A two-dimensional structure of monoclinic TlHCl2 (space group P21/m, No. 11) (thickness 1 layer) was studied in r2SCAN+rVV10, where its geometric thickness (center to center of the outermost atoms) equals 8.733 Å and its unit-cell parameter a equals 4.316 Å. When CrB2 (P6/mmm) is measured, the ordered moment is 0.5 μB (hexagonal C32 (AlB2-type), single crystal, for Cr, neutron scattering). Within r²SCAN, AlB2-type CrB2 (space group P6/mmm) is found to have a N(E) within ~0.4 eV of E_F of 0.400 states/eV per atom, a spin polarisation near the Fermi level of 62.47 % and a largest local spin magnetic moment μ_spin of 2.074 Bohr magnetons. A Zn atom occupying a Cu lattice site (Zn_{Cu}) in tetragonal RbCu4Se3 (space group P4/mmm, No. 123) (1 out of 16) was studied in vdW-DF3-opt2 (remark: doubtful: it includes the strain energy of another functional's geometry), where its energy of substitution equals -0.6 eV. A neutral Al-on-Hf antisite defect (Al_{Hf}) in cubic HfCrFeAl (space group F-43m, No. 216) (32-atom simulation cell) was studied in HSE (remark: doubtful), where its theoretical largest energy gap near the Fermi level equals 0.702 eV, its theoretical gap between the highest occupied and lowest unoccupied levels equals 0.000 eV, its total magnetic moment per cell equals 23 Bohr magnetons and its largest local spin magnetic moment μ_spin equals 3.690 Bohr magnetons. the (110) tetragonal V4Fe5Ga surface (space group P4/mmm, No. 123) (8.0 Å slab) was studied in r²SCAN (remark: doubtful: it includes the strain energy of another functional's geometry), where its γ_surf equals 2.4 J/m². Within N12, monoclinic V2W (space group C2/m, No. 12) is found to have a N(E) within ~0.4 eV of E_F of 1.168 states/eV per atom. Within r²SCAN, tetragonal Pt8In (space group I4/mmm, No. 139) is found to have a bulk modulus B_0 of 248 GPa. Measurements on ZrO2 (monoclinic, P21/c) find a mean surface energy of 3.4 J/m² (surface enthalpy, anhydrous surface, averaged over facets, calorimetry on nanoparticles). Within rigid-ion Morse (force field), the (110) anatase-type ZrO2 surface (4.2 Å slab) is found to have a γ_surf of 2.7 J/m². A N atom occupying an O lattice site (N_{O}) in tetragonal CaWO4 (space group I41/amd, No. 141) (1 out of 24) was studied in r2SCAN0 (remark: doubtful), where its theoretical largest energy gap near the Fermi level equals 3.448 eV. The (11-20) surface of TaFeB4 (space group P6/mmm) (6.2 Å film) was studied in r2SCAN+rVV10 (remark: doubtful: it includes the strain energy of another functional's geometry), where its γ_surf equals 2.8 J/m². Within HSE12, the (100) orthorhombic HfMoO4 surface (space group Cmmm, No. 65) (10.0 Å slab) is found to have a theoretical VBM–CBM gap of 0.0 eV. In the lab, undoped CuInS2 (I-42d) shows a band gap of 1.5 eV (optical absorption and thermoreflectance). An O atom occupying a S lattice site (O_{S}) in CuAu-ordered CuInS2 (space group P-4m2, No. 115) (1 out of 16) was studied in HSE, where its theoretical largest energy gap near the Fermi level equals 1.026 eV and its theoretical gap between the highest occupied and lowest unoccupied levels equals 1.026 eV. Within GGA-PBEsol, monoclinic BeCuSeTe (space group Cc, No. 9) is found to have a N(E) within ~0.4 eV of E_F of 0.539 states/eV per atom and a Be2SeTe–Cu2SeTe mixing energy (I-42d endmembers as reference) of 41.54 meV/atom. orthorhombic ZnSnPAs (space group I212121, No. 24) was studied in GGA-PBEsol, where its formation energy equals -0.2 eV/atom. Sr substituting for La in LaIr (space group P63/mmc) (1 in 16) was studied in GGA-PBEsol, where its N(E) within ~0.4 eV of E_F equals 0.494 states/eV per atom. In the lab, LaVO4 (monoclinic monazite, P21/c) shows a band gap of 3.4 eV (powder, 300 K, diffuse reflectance). tetragonal LaVO4 (space group I41/amd) was studied in DD-RSH-CAM, where its theoretical largest energy gap near the Fermi level equals 6.043 eV and its theoretical gap between the highest occupied and lowest unoccupied levels equals 6.043 eV. Within GGA-PBEsol, a Mo atom occupying a Ta lattice site (Mo_{Ta}) in hexagonal Ta2N (space group P-31m, No. 162) (1 out of 18) is found to have an energy of substitution of 1.0 eV. As substituting for C in LaCO (space group C2/m) (1 in 8) was studied in r²SCAN, where its theoretical largest energy gap near the Fermi level equals 1.327 eV and its theoretical gap between the highest occupied and lowest unoccupied levels equals 0.283 eV. When WSi2 (hexagonal, P6222) is measured, the band gap is 0.4 eV (film, resistivity vs temperature). Within HISS, beta-WSi2 is found to have a theoretical largest energy gap near the Fermi level of 0.520 eV and a theoretical gap between the highest occupied and lowest unoccupied levels of 0.520 eV. Within HSE, the (010) surface of Sc3PTe (space group P21/m) (7.8 Å film) is found to have a N(E) within ~0.2 eV of E_F of 0.540 states/eV per atom. YNpSb2 (space group P4/mmm) was studied in r²SCAN, where its V/N equals 31 Å^3/atom. Within SevenNet-l3i5 (machine-learned potential), CoCu (space group R-3m) is found to have a V/N of 11 Å^3/atom. A neutral missing Te atom (V_{Te}) (site 3 of 4) in rhombohedral MgCd6S3Te4 (space group R3m, No. 160) (42-atom simulation cell) was studied in r2SCAN+D3(BJ), where its theoretical largest energy gap near the Fermi level equals 0.393 eV and its theoretical gap between the highest occupied and lowest unoccupied levels equals 0.393 eV. Within r²SCAN, a neutral missing O atom (V_{O}) in hexagonal SrBi2O6 (space group P63/mcm, No. 193) (36-atom simulation cell) is found to have a maximum displacement of a host atom from its unrelaxed position of 0.509 Å. An Ag atom occupying a Pt lattice site (Ag_{Pt}) (next to 3 Ca, 4 Pt, 3 Sn and 1 Y) in hexagonal CaYPt4Sn2 (space group P-6m2, No. 187) (1 out of 16) was studied in r²SCAN, where its unit-cell parameter a equals 4.542 Å, its lattice constant c equals 9.149 Å, its average nearest-neighbor distance at the 11-coordinate dopant site equals 3.008 Å and its per-atom volume change ΔV/V_0 equals 0.681 %. the (100) tetragonal SrPt2CuGa surface (space group I-4m2, No. 119) (8.3 Å slab) was studied in HISS (remark: doubtful: it includes the strain energy of another functional's geometry), where its γ_surf equals 1.1 J/m². Within r2SCAN+rVV10, a neutral interstitial F atom (F_{i}) in monoclinic HPbOI (space group C2/m, No. 12) (32-atom cell, chemical potentials of the pure elements) (remark: doubtful: the cell, or its vacuum, may be too small for this result) is found to have a defect formation enthalpy ΔH_f of -1.2 eV. Within AM05, a neutral missing Bi atom (V_{Bi}) in tetragonal LiBaBi (space group P4/nmm, No. 129) (24-atom simulation cell) (remark: doubtful) is found to have a total magnetic moment per cell of 0.003 Bohr magnetons and a largest local spin magnetic moment μ_spin of 0.000 Bohr magnetons. CaPdPtGe2 (space group I-4m2) was studied in HSE, where its N(E) within ~0.2 eV of E_F equals 0.407 states/eV per atom. A Re atom occupying a Ta lattice site (Re_{Ta}) (site 2 of 2) in anosovite-type Ta3N5 (1 out of 18) was studied in r2SCAN+D3(BJ)-ATM, where its theoretical largest energy gap near the Fermi level equals 0.765 eV and its theoretical gap between the highest occupied and lowest unoccupied levels equals 0.381 eV. Within HSE, a neutral Ir-on-Ru antisite defect (Ir_{Ru}) in cubic RuIr3 (space group Pm-3m, No. 221) (ruthenium-rich, 32 atoms/cell) (remark: doubtful: it includes the strain energy of another functional's geometry) is found to have a defect formation enthalpy ΔH_f of 0.2 eV. Within HSE, an Ag atom occupying an In lattice site (Ag_{In}) in tetragonal MgLaZnIn2 (space group I-4m2, No. 119) (1 out of 10) is found to have a N(E) within ~0.4 eV of E_F of 0.344 states/eV per atom.